* MnZn₂O₃ (Cm, monoclinic): DFT-LDA highest spin moment of any atom 4.237 Bohr magnetons
* nickel oxide (R-3m, rhombohedral): GGA-PBE highest spin moment of any atom 1.397 Bohr magnetons; vs experiment: ordered moment = 2 μB (rhombohedral, for Ni, neutron diffraction)
* CoMn (R-3m), +2.4% shear strain between [11-20] and [0001]: GGA-PBEsol (remark: doubtful) highest spin moment of any atom 0.000 Bohr magnetons, total energy per atom referenced to zero strain 2.671 meV per atom, shearing stress 3.531 GPa
* Na₃MnCPO₇ (P2₁/m, monoclinic), +0.8% uniaxial strain along [010]: mBJ highest spin moment of any atom 4.594 Bohr magnetons
* ordered CrICl₀.₅Br₁.₅, freestanding sheet, +0.5% biaxial strain in its plane: r2SCAN meta-GGA highest spin moment of any atom 3.096 Bohr magnetons, total energy per atom referenced to zero strain 0.251 meV per atom, mean in-plane 2D stress (positive = tensile) 0.216 N/m
* YCr₃ZnO₈ (P3m1, trigonal): r2SCAN meta-GGA highest spin moment of any atom 2.510 Bohr magnetons
* NaFeSn₂O₆ (C2/c, monoclinic), +1.6% biaxial strain in the (001) plane, other dimensions held: r2SCAN meta-GGA (remark: not the ground state) highest spin moment of any atom 4.124 Bohr magnetons, total energy per atom referenced to zero strain 3.655 meV per atom, half-trace of the in-plane stress tensor (compression negative) 2.878 GPa
* lanthanum titanium trioxide (P-3m1, trigonal): GGA-PBE highest spin moment of any atom 0.889 Bohr magnetons; vs experiment: LaTiO3 (orthorhombic, Pnma): ordered moment = 0.46 μB (for Ti)
* CsNiSiO₄ (P31c, trigonal): r2SCAN meta-GGA highest spin moment of any atom 2.000 Bohr magnetons
* iron (Fm-3m, cubic): SCAN (remark: doubtful) highest spin moment of any atom 2.555 Bohr magnetons; vs experiment: Fe (fcc, Fm-3m): ordered moment = 0.7 μB (for Fe, metastable fcc phase)
* GdPdCd₄ (Cmcm, orthorhombic): PBE+U highest spin moment of any atom 6.960 Bohr magnetons
* Ti3TaO8 (Immm): r2SCAN meta-GGA highest spin moment of any atom 0.349 Bohr magnetons
* Mn2SSe (R-3m), spins alternating (0001) planes: r2SCAN meta-GGA highest spin moment of any atom 4.272 Bohr magnetons
* 2H-barium manganite (P6₃/mmc, hexagonal), -1.5% biaxial strain in the (0001) plane: GGA-PBEsol highest spin moment of any atom 2.664 Bohr magnetons, total energy per atom referenced to zero strain 4.686 meV per atom, half-trace of the in-plane stress tensor (compression negative) -3.573 GPa; vs experiment: unstrained BaMnO3 (P63/mmc): ordered moment = 1.31 μB (for Mn, 1.7 K, neutron powder diffraction)
* Fe₃Co₃Si₂ (R3m, rhombohedral), -4.5% biaxial strain in the (0001) plane: GGA-PBEsol highest spin moment of any atom 2.598 Bohr magnetons, total energy per atom referenced to zero strain 76.50 meV per atom, half-trace of the in-plane stress tensor (compression negative) -25.88 GPa
* MnFeBr₄, freestanding sheet: HSE06 hybrid DFT highest spin moment of any atom 4.516 Bohr magnetons
* cubic lanthanum cobaltite (Pm-3m, cubic): GGA-PBE (remark: doubtful) highest spin moment of any atom 1.279 Bohr magnetons
* Rb₃CrO₃ (P2₁3, cubic): r2SCAN meta-GGA highest spin moment of any atom 2.680 Bohr magnetons
* nickel titanate (R3c, rhombohedral), +2% biaxial strain in the (0001) plane: PBE+U highest spin moment of any atom 1.710 Bohr magnetons; vs experiment: unstrained NiTiO3 (R-3): ordered moment = 2.25 μB (powder, for Ni, neutron diffraction)
* ilmenite-type SnMnO3 (R-3), at 7.5 GPa: GGA-PBEsol highest spin moment of any atom 3.940 Bohr magnetons
* CaCdFe₄O₈ (R3m, rhombohedral): PBE+U highest spin moment of any atom 4.099 Bohr magnetons
* Mn₂PBiS₆, freestanding sheet: HSE06 hybrid DFT highest spin moment of any atom 4.143 Bohr magnetons
* LaMnTeO₆ (Cc, monoclinic): PBE+U highest spin moment of any atom 3.860 Bohr magnetons
* CaMn₂S₃ (P-3m1, trigonal): r2SCAN meta-GGA highest spin moment of any atom 4.485 Bohr magnetons
* Sr₂RuSnO₆ (I4/m, tetragonal): r2SCAN meta-GGA highest spin moment of any atom 1.148 Bohr magnetons
* CdCl2-type nickel chloride (R-3m, rhombohedral): r2SCAN meta-GGA highest spin moment of any atom 1.598 Bohr magnetons; vs experiment: ordered moment = 2.11 μB (CdCl2 type, for Ni)
* Nd2O2Se (P-3m1): GGA-PBE highest spin moment of any atom 3.007 Bohr magnetons
* La4Al3FeO12 (Im-3m): GGA-PBE highest spin moment of any atom 0.891 Bohr magnetons
* rhombohedral BiFeO3 (R3c), +0.75% biaxial strain in the (0001) plane: GGA-PBEsol highest spin moment of any atom 3.621 Bohr magnetons, total energy per atom referenced to zero strain 1.143 meV per atom, half-trace of the in-plane stress tensor (compression negative) 2.276 GPa; vs experiment: unstrained BiFeO3 (R3c): ordered moment = 3.8 μB (for Fe, approximate)
* K₂Ni₃MnF₁₂ (R-3m, rhombohedral): r2SCAN meta-GGA highest spin moment of any atom 2.960 Bohr magnetons
* KCrAs₂O₇ (C2, monoclinic): HSE06 hybrid DFT highest spin moment of any atom 2.868 Bohr magnetons
* lithium iron(III) pyrophosphate (P2₁, monoclinic), +1.5% biaxial strain in the (001) plane: GGA-PBEsol highest spin moment of any atom 4.069 Bohr magnetons, total energy per atom referenced to zero strain 1.349 meV per atom, half-trace of the in-plane stress tensor (compression negative) 1.606 GPa; vs experiment: unstrained LiFeP2O7 (P21): ordered moment = 4.6 μB (for Fe, at 1.5 K)